Calculated properties

When CrSb₂ (chromium diantimonide) in #34 (-3.6% uniaxial strain along [010]) is calculated with CHGNet 0.3.0 (machine-learned potential), the mean atomic volume is 22.5 Å³/atom. In experiments on unstrained CrSb2 (Pnnm), the volume is 22.59 Å³/atom (diffraction).
When ordered AlP₀.₂₅As₀.₇₅ in #215 (-1% uniaxial strain along [001]) is calculated with PET-OMat-S (machine-learned potential), the mean atomic volume is 22.8 Å³/atom.
We ran SevenNet-0 (machine-learned potential) on CaPbZr₂O₆ in #99 (remark: without LO-TO splitting) and found that its top zone-centre optical mode is 768 cm⁻¹.
We ran DFT-PBEsol on PbLa₂Cu₂O₆ in #139 and found that its mean atomic volume is 13.3 Å³/atom.
When ordered Ge₀.₃₇₅Si₀.₆₂₅ in #156 (-2% biaxial strain in the (0001) plane) is calculated with Tersoff (force field), the mean atomic volume is 20.3 Å³/atom.
We ran DFT-PBEsol on ReMoO₆ in #123 (+2.4% biaxial strain in the (001) plane) and found that its theoretical VBM–CBM gap is 0.00 eV.
We ran SevenNet-0 (machine-learned potential) on V₄FeS₈ in #216 and found that its formation enthalpy is -0.85 eV per atom.
We ran HSE06@PBE on InI (indium(I) iodide) in #63 (+1.6% uniaxial strain along [010]) and found that its theoretical minimum vertical band gap is 1.813 eV.